When polar orthorhombic ZrO2 (+0.5% biaxial strain in the (010) plane) is calculated with PET-OMat-S (machine-learned potential), the volume is 11.7 Å³/atom. Measurements on unstrained ZrO2 (Pca21) find a volume of 11.28 Å³/atom (diffraction).

We ran DFT (r2SCAN) on CaMgAu2Ga [I-4m2, no. 119] and found that its volume is 21.1 Å³/atom.

When Ga3Al3P2Sb4 [P3m1, no. 156] is calculated with hybrid DFT (HSE06), the volume is 26.1 Å³/atom.

When GaAl3N4 [P-4m2] is calculated with DFT (PBEsol), the volume is 10.7 Å³/atom.

We ran hybrid DFT (HSE06) on Ti4AgZn [P4/mmm] and found that its volume is 16.6 Å³/atom.

We ran DFT (LDA) on In4GaP4Sb [R3m, no. 160] and found that its volume is 25.4 Å³/atom.

We ran PET-OMat-S (machine-learned potential) on In5Al2P7 [R3m] and found that its volume is 24.7 Å³/atom.

We ran DFT (r2SCAN) on KNbF6 [Fm-3m, no. 225] and found that its volume is 23.3 Å³/atom. Experiment gives KNbF6 (P-4c2) a volume of 16.85 Å³/atom (diffraction).

When Ta2ZnAl [Amm2, no. 38] is calculated with hybrid DFT (HSE06), the volume is 16.3 Å³/atom.

We ran SOGGA on Al4P3Sb [R3m, no. 160] (+2.4% uniaxial strain along [0001]) and found that its volume is 22.5 Å³/atom.

When NbPt2 [Fd-3m, no. 227] is calculated with MACE-MPA-0 (machine-learned potential), the volume is 16.9 Å³/atom. In the lab, NbPt2 (Immm) shows a volume of 15.60 Å³/atom (diffraction).

When Ti2AgCuGa2 [P-6m2] (at 12 GPa) is calculated with PET-OMAD-S (machine-learned potential), the volume is 13.8 Å³/atom.

We ran PET-OMAD-S (machine-learned potential) on CdZn4Te5 [R3m] and found that its volume is 29.2 Å³/atom.

We ran r2SCAN+SOC on Nb3CuAu2Zn6 [Cmmm, no. 65] (-3.6% uniaxial strain along [010]) and found that its volume is 15.2 Å³/atom.

When BaPtBiO6 [P312, no. 149] is calculated with DFT (r2SCAN), the volume is 16.4 Å³/atom.

We ran HSE06+D3(BJ) on Bi2Sb2S3Te3 [R-3m, no. 166] and found that its volume is 27.4 Å³/atom.

When MnNiPtAl [F-43m, no. 216] is calculated with DFT (r2SCAN), the volume is 13.5 Å³/atom.

When BaAu2PbTe4 [I222] is calculated with rev-vdW-DF2, the volume is 35.0 Å³/atom.

When ScAgO2 [P63/mmc] (+0.5% biaxial strain in the (0001) plane) is calculated with PET-OMAD-S (machine-learned potential), the volume is 13.6 Å³/atom.

When MnFe2Co3 [P4/mmm, no. 123] (-2.4% biaxial strain in the (110) plane) is calculated with r2SCAN+rVV10, the volume is 11.0 Å³/atom.

We ran SCAN+rVV10 on ScSb2O4Cl [P4/mmm] and found that its volume is 14.4 Å³/atom.

When YNiGe2 [Amm2, no. 38] is calculated with hybrid DFT (HSE06), the volume is 20.2 Å³/atom.

When BaCaS2 [P63/mmc, no. 194] is calculated with hybrid DFT (HSE06), the volume is 27.4 Å³/atom.

When BiSbV2O8 [P2] is calculated with DFT (PBEsol), the volume is 15.7 Å³/atom.